First-principles data

Task: estimate the r2SCAN result for AlP3O9 (space group P2_1/c).
Answer: electronic permittivity 2.05

Task: estimate the GW (G0W0 from r²SCAN) result for 3R-ZrCl2 (space group R3m) (start: r²SCAN).
Answer: calculated band gap 1.45 eV

Task: estimate the r²SCAN+rVV10 result for Rb3I2 (space group R-3m).
Answer: density 2.90 g/cm³, energy above competing phases 36 meV/atom, cohesive energy 2.41 eV/atom and states at Fermi level 0.20 per eV per atom

Task: estimate the HSE06 result for W2InRbO8 (space group P-3m1).
Answer: volume 19.5 Å³/atom
Experimentally, it has a volume of 18.70 Å³/atom (diffraction).

Task: estimate the r2SCAN result for Ag7Rb2 (space group P-3m1).
Answer: net moment 0.00 μB/atom

Q: What does PBE give for LiB6S3 (space group C2/m)?
A: The shear modulus is 72 GPa and the Young's modulus is 176 GPa.

Q: What does r2SCAN give for Os2K3O7 (space group I4/mmm)?
A: The volume is 13.3 Å³/atom.

Q: What does r²SCANh give for MgBe2N2 (space group P-3m1)?
A: The volume is 7.5 Å³/atom.
As measured, it has a volume of 7.70 Å³/atom (diffraction).

Task: estimate the PBE result for tetragonal Mo2N.
Answer: net moment 0.00 μB/atom

Q: What does r2SCAN give for antiperovskite TlY3C?
A: The volume is 23.7 Å³/atom.

Q: What does r2SCAN give for AlBaF5 (space group P2_1/m)?
A: The density is 4.39 g/cm³, the energy above competing phases is 31 meV/atom and the cohesive energy is 5.47 eV/atom.
When AlBaF5 (α, orthorhombic, P212121) is measured, the density is 4.53 g/cm³ (powder).

Task: estimate the r2SCAN result for ReTiB (space group Cmcm).
Answer: energy of formation -0.76 eV/atom

Task: estimate the r²SCAN+rVV10 result for Tl2Mn3Se4 (space group C222).
Answer: volume 25.4 Å³/atom

Task: estimate the PBE result for CsMn2Cl6 (space group Fd-3m).
Answer: largest atomic moment 3.98 μB, magnetisation 0.40 T, size of the spin polarisation at Fermi level 100 % and lead of parallel spins over the best other order 29 meV per magnetic atom

Q: What does r2SCAN give for CoLiNaS2 (space group P2_1/c)?
A: The energy of formation is -1.08 eV/atom.

Q: What does r2SCAN give for HgAuK (space group Imma)?
A: The volume is 26.3 Å³/atom.

Q: What does r²SCANh give for CuMnO5P (space group C2/c)?
A: The largest atomic moment is 3.34 μB, the magnetisation is 0.41 T and the lead of parallel spins over the best other order is -17 meV per magnetic atom.

Q: What does r²SCAN+rVV10 give for Cu2GdI4Br (space group I4/m)?
A: The net moment is 0.00 μB/atom.

Q: What does r²SCAN+U give for Fe4LaSi3O12 (space group R-3)?
A: The density is 5.63 g/cm³ and the energy above competing phases is 169 meV/atom.

Q: What does PET-MAD, anharmonic (SCPH), on a structure that the potential relaxed and DFT didn't give for Pb3Ag2Se4 (space group R-3m) (temperature: 300)?
A: The lowest static frequency in the superlattice at 300 K by SCPH in a learned potential is 14 cm⁻¹, the static frequency of the softest mode that doubles the cell at 300 K by SCPH in a learned potential is 14 cm⁻¹, the anharmonicity σ, with zero-point motion, at 300 K by SCPH in a learned potential is 0.45, the vibrational free energy at 300 K by SCPH in a learned potential is -84.3 meV per atom, the temperature from which it is stable by SCPH in a learned potential is 0.0 K and the anharmonicity σ, without zero-point motion, at 300 K by SCPH in a learned potential is 0.45.

Q: What does PBE give for ordered Cd0.5Zn0.5SiAs2 (space group I-42m)?
A: The energy of formation is -0.09 eV/atom.

Task: estimate the PBE result for VLi3O4 (space group P2/c).
Answer: calculated least direct gap 2.28 eV
Experiment gives VLi3O4 (Pmn21) an optical gap of 3.87 eV (single crystal, UV-visible transmission edge).

Q: What does HSE06 give for Ag3Au2In5Se10 (space group C2)?
A: The calculated least direct gap is 1.01 eV.

Task: estimate the r²SCAN+rVV10 result for InCa2CsBr6 (space group R3).
Answer: net moment 0.00 μB/atom

Task: estimate the r2SCAN result for MnSr4Te5 (space group R-3m).
Answer: energy of formation -1.66 eV/atom

Q: What does r²SCAN+D4 give for S4O5F8 (space group P1)?
A: The energy above competing phases is 71 meV/atom.

Q: What does r2SCAN give for BaRa2AsAt3 (space group Pmmm)?
A: The volume is 52.2 Å³/atom.

Task: estimate the r²SCAN+rVV10 result for lime (CaO).
Answer: energy of formation -3.28 eV/atom
As measured, it has a formation enthalpy of -635.5 kJ/mol (298.15 K).

Task: estimate the r2SCAN result for Ni4KS4 (space group I4/m).
Answer: calculated band gap 0.00 eV

Task: estimate the HSE06 result for KY(SO4)2 (space group P-3m1).
Answer: energy of formation -2.18 eV/atom

Task: estimate the r²SCAN+U+rVV10 result for Mn2SrO4 (space group R-3m).
Answer: energy of formation -2.30 eV/atom

Q: What does r²SCAN+rVV10 give for Cd3As2 (space group Pn-3m)?
A: The bulk modulus is 57 GPa.
Measurements on Cd3As2 (tetragonal phase I, I41/acd) find a bulk modulus of 54 GPa (300 K, high-pressure powder XRD).